Comparing methods with experiment: lattice constant a

LaPt2B2C (I4/mmm)
- calculated, DFT-r2SCAN: 3.882 Å
- calculated, DFT-PBE: 3.897 Å
- calculated, DFT-PBEsol: 3.853 Å
- lab: 3.868 Å

SrIrP (P213)
- calculated, DFT-PBEsol: 6.309 Å
- lab: 6.325 Å (powder diffraction)

scheelite-type CaMoO4 (I41/a)
- calculated, DFT (LDA): 5.134 Å
- calculated, DFT-PBEsol: 5.21 Å
- calculated, DFT-PBE: 5.284 Å
- lab: 5.23 Å

layered perovskite LiLaTiO4
- calculated, DFT-PBE: 3.766 Å
- calculated, DFT-HSE06: 3.734 Å
- lab: 3.772 Å (diffraction)
- lab: 3.772 Å (Ruddlesden-Popper type)

CsO4Br (I41/amd)
- calculated, DFT-HSE06: 5.83 Å
- lab: 5.751 Å (diffraction)

Th5Sn3 (P63/mcm)
- calculated, DFT-r2SCAN: 9.451 Å
- lab: 9.332 Å (diffraction)

K2PtI6 (P4/mnc)
- calculated, DFT-PBEsol: 7.381 Å
- lab: 7.717 Å (diffraction)

L12 TmIn3
- calculated, DFT-PBEsol: 4.554 Å
- calculated, DFT-PBE: 4.623 Å
- calculated, DFT-r2SCAN: 4.574 Å
- lab: 4.455 Å (diffraction)
- lab: 4.561 Å (ordered Cu3Au type)
- lab: 4.549 Å (diffraction)

Hf6FeSb2 (P-62m)
- calculated, DFT-PBEsol: 7.671 Å
- lab: 7.672 Å (polycrystal, powder XRD)

glaserite-type K3NaSe2O8 (P-3m1)
- calculated, DFT-r2SCAN: 5.84 Å
- lab: 5.906 Å (diffraction)

L12 Pt3Sn (Pm-3m)
- calculated, DFT-r2SCAN: 4.029 Å
- calculated, DFT-PBE: 4.06 Å
- calculated, DFT-PBEsol: 4.006 Å
- lab: 4.01 Å (L1_2, 298 K)
- lab: 3.99 Å (cP4)
- lab: 3.993 Å (ordered Cu3Au type)
- lab: 4 Å (diffraction)

BaMg2 (P63/mmc)
- calculated, DFT (LDA): 6.452 Å
- calculated, DFT-r2SCAN: 6.658 Å
- calculated, DFT-PBEsol: 6.553 Å
- lab: 6.67 Å (293 K, diffraction)